First-principles data

According to SG4, Mg2WN3 (C2/c) has a volume of 11.7 Å³ per atom. According to rev-vdW-DF2, Ca$_{2}$MgPt$_{4}$Ge$_{3}$ (P$\bar{4}$m2, No. 115) has a volume of 19.2 Å³ per atom. At the SevenNet-0 (machine-learned potential) level, Au$_{2}$SiTe$_{3}$ (Cm, No. 8) shows a volume of 30.2 Å³ per atom. According to r2SCAN meta-GGA, hexagonal dichromium nitride (under 8 GPa pressure) has a volume of 9.3 Å³ per atom. Experiment gives Cr2N (P-31m) at ambient pressure a volume of 9.97 Å³/atom (diffraction). According to N12, CrAs2 (Pnn2) (at 5 GPa) has a volume of 15.4 Å³ per atom. According to PET-OMat-S (machine-learned potential), In$_{2}$AlSe$_{4}$ (I$\bar{4}$, No. 82) has a volume of 30.5 Å³ per atom. According to PET-OMat-S (machine-learned potential), Nb$_{2}$WIrO$_{8}$ (Imm2, No. 44) has a volume of 12.0 Å³ per atom. At the r2SCAN meta-GGA level, ordered HgSe0.25S0.25Te0.5 (I-4) shows a volume of 31.5 Å³ per atom. According to r2SCAN+D3(BJ)-ATM, C$_{12}$H$_{4}$Cl$_{4}$S$_{4}$ (P2$_{1}$/c, No. 14) has a volume of 14.8 Å³ per atom. As measured, C12H4Cl4S4 (P21/c) has a volume of 14.94 Å³/atom (123 K, diffraction). At the SevenNet-0 (machine-learned potential) level, HfPtCuIn (F$\bar{4}$3m, No. 216) shows a volume of 17.4 Å³ per atom. At the optPBE-vdW level, PbSn$_{2}$S$_{3}$ (P$\bar{3}$m1, No. 164) (-2.25% strain applied along the [1$\bar{1}$00] axis) shows a volume of 25.9 Å³ per atom. At the DFT (PBEsol) level, LiFeP (P4/nmm, No. 129) (under 1.5 GPa pressure) shows a volume of 12.7 Å³ per atom. According to HSE06 hybrid DFT, NiAg$_{6}$Al (P4/mmm, No. 123) has a volume of 16.3 Å³ per atom. According to r2SCAN meta-GGA, AgSbSeS (R3m, No. 160) has a volume of 22.5 Å³ per atom. According to PET-OMat-S (machine-learned potential), WPd$_{7}$Pt (Imm2, No. 44) has a volume of 15.2 Å³ per atom. According to vdW-DF2, CuSbN$_{2}$ (I$\bar{4}$2d, No. 122) has a volume of 14.9 Å³ per atom.